First-principles data

formula  space group  system  method  remark  direction-averaged hole mass m_h (harmonic mean) [m_0]  measured
WSe2  P-6m2  at 1.5 GPa  DFT-LDA  -  0.816  WSe2 (monolayer, P63/mmc): hole mass = 0.45 m_e (monolayer, temperature dependence of Shubnikov-de Haas oscillation amplitude)
monoclinic C4H10N12O8  C2/c, monoclinic  -  r2SCAN+D3(BJ)  doubtful: the k-points may have missed a band edge, or a crossing of bands  2.429  -
monoclinic BaTa2Sb2O11  Cm, monoclinic  -  DFT (PBEsol)  doubtful  5.038  -
rhombohedral Cd3ZnS2Te2  R3m, rhombohedral  -  r2SCAN+rVV10  -  0.285  -
monoclinic ScO2  C2/m, monoclinic  under biaxial strain of +2.4% in the (001) plane  hybrid DFT (HSE06)  doubtful  1.563  -
α-quartz SiO2  -  shear strain of +4.5% between the [0001] and [11-20] directions  vdW-DF-C09  -  2.507  -
triclinic C16H8N2  P-1, triclinic  P = 2 GPa  SCC-DFTB+LJ (tight binding)  doubtful  9.026  -
tetragonal Zr3TiO8  I-42m, tetragonal  -  DFT (r2SCAN)  -  1.685  -